Simulation summary

Task: estimate the r2SCAN result for Pb3Sn2ZnTe6 (C2/m).
Answer: D_calc 7.242 g/cm^3, nearest-neighbor distance averaged over all atoms 3.032 angstrom, cell length a 19.56 angstrom, cell parameter along the b axis 4.525 angstrom, c 9.065 angstrom and conventional unit-cell parameter β 105.0 °

Task: estimate the PBEsol result for ordered Mg0.75Zn0.25Se (P4/mmm).
Answer: frequency of the lowest Γ-point optical mode (negative values denote imaginary frequencies) -31.21 1/cm

Task: estimate the HSE06 result for Ga3Al2As4Sb (R3m).
Answer: average volume per atom 24 Å^3/atom

Q: What does vdW-DF3-opt1 give for 1T-TiSe2 (P-3m1) (-2.4% uniaxial strain along [1-100])?
A: The average volume per atom is 21 Å^3/atom.
In the lab, unstrained TiSe2 (P-3m1) shows a volume of 21.60 Å³/atom (diffraction).

Task: estimate the r2SCAN result for Cs2SrCaI6 (Fm-3m).
Answer: average volume per atom 50 Å^3/atom

Q: What does rMS-RPBEl give for Mo3Si2 (P4/mbm) (in the unit cell of Nb3Si2) (remark: doubtful: the average over energy may be far from the value at the Fermi level itself, and can even change the other way)?
A: The density of states within about 0.2 eV of the Fermi energy is 0.672 states/eV per atom.

Q: What does r2SCAN give for Bi2Se5 (Fdd2)?
A: The ΔHf is -0.2 eV per atom.

Q: What does HISS give for Ga2Al2As3Sb (C2) (-3% (001) biaxial strain, out-of-plane dimension fixed)?
A: The frequency of the lowest Γ-point optical mode (negative values denote imaginary frequencies) is 80.28 1/cm.

Q: What does HSE06 give for ordered Sn0.25Si0.75 (Cm) (+3% (001) biaxial strain, out-of-plane dimension fixed)?
A: The nearest-neighbor distance averaged over all atoms is 2.455 angstrom, the min. Sn–1NN distance is 2.601 angstrom and the largest Sn–ligand distance in the first coordination shell is 2.642 angstrom.

Task: estimate the PBEsol result for BaHf2As2 (I4/mmm).
Answer: elastic constant C33 86.31 GPa, elastic constant C44 38.86 GPa, Drude plasma energy ħω_p averaged over directions 3.949 eV, in-plane Drude plasma frequency 4.112 eV, Drude plasma energy ħω_p along the c axis 3.600 eV and product of resistivity and electron mean free path, averaged over directions 14.38 10⁻¹⁶ Ω m²

Task: estimate the LDA result for In2AlAs3 (Cm).
Answer: ΔHf -0.1 eV per atom

Task: estimate the HSE06 result for La2Co4Ge3As (Amm2) (in the unit cell of La2Co4Sb3As) (remark: doubtful: it relaxed to a cell whose proportions differ from the given one's by over 8%).
Answer: net magnetic moment μ 0.8 μ_B/atom

Q: What does MACE-MPA-0+D3(BJ) (machine-learned potential) give for BiSbTe2I2 (Pm)?
A: The Hill-averaged shear modulus GH is 13.76 GPa, the isotropic Young's modulus in the Voigt–Reuss–Hill (VRH) scheme is 35.46 GPa and the Poisson's ratio (Hill) is 0.288.

Task: estimate the PET-OMAD-S (machine-learned potential) result for Cd2HgSeTe2 (P3m1).
Answer: average volume per atom 32 Å^3/atom

Q: What does HSE06 give for YZrAs (P4/nmm)?
A: The ΔHf is -1.2 eV per atom.

Task: estimate the PBEsol result for LuCo4Au (F-43m) (remark: without LO-TO splitting).
Answer: highest optical phonon frequency at Γ 298 1/cm

Q: What does r2SCAN give for CoPtCu (Imm2)?
A: The average volume per atom is 13 Å^3/atom.

Q: What does r²SCAN+D3(BJ) give for Hg2I4BrCl (P1)?
A: The ΔHf is -0.6 eV per atom.

Q: What does MACE-MPA-0 (machine-learned potential) give for NiAg3 (I4/mmm)?
A: The average volume per atom is 16 Å^3/atom.

Q: What does HISS give for Y4Ru3Pd (P4/mmm)?
A: The density of states within about 0.2 eV of the Fermi energy is 0.455 states/eV per atom.

Task: estimate the r2SCAN result for HfPdCuIn (Imm2).
Answer: average volume per atom 17 Å^3/atom

Q: What does LDA give for Ba2CdB2O6 (C2/m) (uniaxial [010] strain of +1%)?
A: The average volume per atom is 13 Å^3/atom.

Task: estimate the HSE06 result for TaCr2Mn (F-43m) (+2.4% (111) biaxial strain).
Answer: average volume per atom 13 Å^3/atom

Task: estimate the HSE06 result for HfCo3B (Pm-3m) (remark: doubtful: the average over energy may be far from the value at the Fermi level itself, and can even change the other way).
Answer: density of states within about 0.2 eV of the Fermi energy 0.094 states/eV per atom

Task: estimate the SevenNet-l3i5+D3(BJ) (machine-learned potential) result for SrMg2Bi2 (I4/mmm) (+2% (001) biaxial strain).
Answer: ΔE vs. the undeformed cell 3.855 meV per atom and avg. in-plane stress (+ = tension) 0.978 GPa

Task: estimate the rev-vdW-DF2 result for Hf4InAl (P-6m2).
Answer: density of states within about 0.2 eV of the Fermi energy 0.994 states/eV per atom

Q: What does r²SCAN+SOC give for SrMgCu2Ga2 (P-3m1)?
A: The average volume per atom is 20 Å^3/atom.

Task: estimate the r2SCAN result for NbW2Ir3 (P4/mmm) (remark: doubtful).
Answer: Drude plasma energy ħω_p along the c axis 5.853 eV and c-axis resistivity–mean free path product 12.19 10⁻¹⁶ Ω m²

Q: What does LDA give for Pb3SnS4 (Amm2) (+1.6% (001) biaxial strain)?
A: The ΔE vs. the undeformed cell is 5.747 meV per atom and the avg. in-plane stress (+ = tension) is 2.302 GPa.

Task: estimate the r2SCAN result for Li2ScYSe4 (P2/m) (remark: without LO-TO splitting).
Answer: highest optical phonon frequency at Γ 301 1/cm

Q: What does AM05 give for Ti4RhPd (P4/mmm)?
A: The average volume per atom is 15 Å^3/atom.

Task: estimate the PET-MAD-S 1.6+D3(BJ) (machine-learned potential) result for Ca3MgPAsI2 (Pm).
Answer: average volume per atom 29 Å^3/atom